PET-OMat-S (machine-learned potential) predicts that RhNi6Au in P4/mmm, no. 123 has an incompressibility of 190 GPa.
r2SCAN+D3(BJ) gives β-gallium(II) sulfide in P63/mmc, no. 194 (sheared by +4.5% between the [11-20] and [1-100] axes) a CBM effective mass of 0.45 m_0.
PET-OMAD-S (machine-learned potential) predicts that Sc4Pd4Cu4Ga2AlIn in I-42m, no. 121 has a second-order elastic constant C44 of 54.03 GPa, a Voigt-Reuss-Hill Poisson ratio ν_VRH of 0.360, a longitudinal wave velocity of the polycrystalline aggregate of 4.642 km s⁻¹, a polycrystalline shear wave velocity of 2.169 km s⁻¹ and a Debye temperature from elastic wave velocities of 292.0 K.
SevenNet-0+D3(BJ) (machine-learned potential) predicts that Al3PAs2 in I-4m2, no. 119 (remark: without LO-TO splitting) has a highest-frequency Γ mode without LO–TO splitting of 406 cm^-1.
EAM (force field) predicts that Mg2Ni in Fm-3m has an energy per atom referenced to the P6222 structure of 285.2 meV/atom.
PET-MAD-S 1.6 (machine-learned potential) gives Cs4RbCuSb2 in R-3m, no. 166 (+2% uniaxial strain parallel to [1-100]) a volume per atom of 43.5 Å^3/atom.
PBEsol gives HgZn3S3Se in P3m1 an incompressibility of 68 GPa.
r²SCAN gives Cu7Pb in Fm-3m, no. 225 a Voigt-Reuss-Hill Poisson ratio ν_VRH of 0.371, a longitudinal wave velocity of the polycrystalline aggregate of 4.167 km s⁻¹, a polycrystalline shear wave velocity of 1.888 km s⁻¹ and a Debye temperature from elastic wave velocities of 267.5 K.
r²SCAN predicts that PbGe2Si5 in Pmm2, no. 25 has a median energy of optical transitions of 3.612 eV.
r²SCAN gives Bi2O2Se in I4/mmm a CBM effective mass of 0.18 m_0. Experimentally, Bi2O2Se (I4/mmm) has an electron mass of 0.37 m_e (along c).
PBEsol gives LuCuCdAs2 in P3m1, no. 156 a heat of formation of -0.55 eV/atom.
MN15-L predicts that cubic titanium trialuminide has a calculated E_gap of 0.00 eV. Experimentally, TiAl3 (phase not stated) has a band gap of 0 eV (metallic, no gap).
rev-vdW-DF2 predicts that ZrSe2O6 in P-3m1 (+3% biaxial strain in the (0001) plane) has a calculated minimum direct band gap of 3.813 eV.
WC predicts that Mg2SiTe4 in I-42m, no. 121 (remark: doubtful: the differences between the cells may be largely numerical noise or rounding) has an incompressibility of 27 GPa.
HSE06 gives Ca4As2BrI in R-3m, no. 166 a calculated minimum direct band gap of 2.411 eV.
HSE06 predicts that Ca2LaLuCu2Se6 in Pm, no. 6 has a ρ_calc of 5.541 g/cc, a nearest-neighbor distance averaged over all atoms of 2.709 Å, an a-axis length of 8.411 Å, a lattice parameter b of 4.038 Å, a c-axis lattice parameter of 8.962 Å and a β (conventional cell) of 101.6 degrees.
MACE-MPA-0 (machine-learned potential) gives Ag5PO4Te in P4/nmm, no. 129 a volume per atom of 17.0 Å^3/atom.
HSE06+D3 gives C3H9ClPb in P21/m, no. 11 (at 4 gigapascals) a calculated E_gap of 5.30 eV.
r2SCAN+D3(BJ) predicts that CuInI4 in C2/m, no. 12 has an a-axis length of 13.87 Å, a lattice parameter b of 4.146 Å, a c-axis lattice parameter of 7.101 Å, a ρ_calc of 5.666 g/cc, a nearest-neighbor distance averaged over all atoms of 2.867 Å and a β (conventional cell) of 99.99 degrees.
HSE06 gives W3Pt in Pm-3n, no. 223 (biaxially strained by +2% in the (001) plane) an average DOS within approximately ±0.2 eV of the Fermi level of 0.691 states/eV per atom.
HSE06 predicts that Pt5Ni2 in I4/mmm (+1.5% uniaxial strain along [110], other dimensions held) (remark: doubtful: the cells may be in different spin or electronic states, so their differences needn't come from the stated change) has an average DOS within approximately ±0.2 eV of the Fermi level of 0.543 states/eV per atom, a degree of spin polarisation around E_F of -45.53 %, a highest spin moment of any atom of 1.096 μ_B, a strain energy E_s of -0.764 meV/atom and a σ (uniaxial, tension positive) of 2.763 GPa.
DD-r2SCANH gives Ca2HgC3N6 in C2/m, no. 12 (same cell size and shape as Cd2HgC3N6) a calculated minimum direct band gap of 4.020 eV.
r²SCAN gives Y2MnRu2 in Immm, no. 71 a longitudinal wave velocity of the polycrystalline aggregate of 4.590 km s⁻¹, a polycrystalline shear wave velocity of 2.260 km s⁻¹ and a Debye temperature from elastic wave velocities of 277.4 K.
PBEsol+D3(BJ) gives CSe in Pnma, no. 62 (remark: doubtful) a CBM effective mass of 1.47 m_0.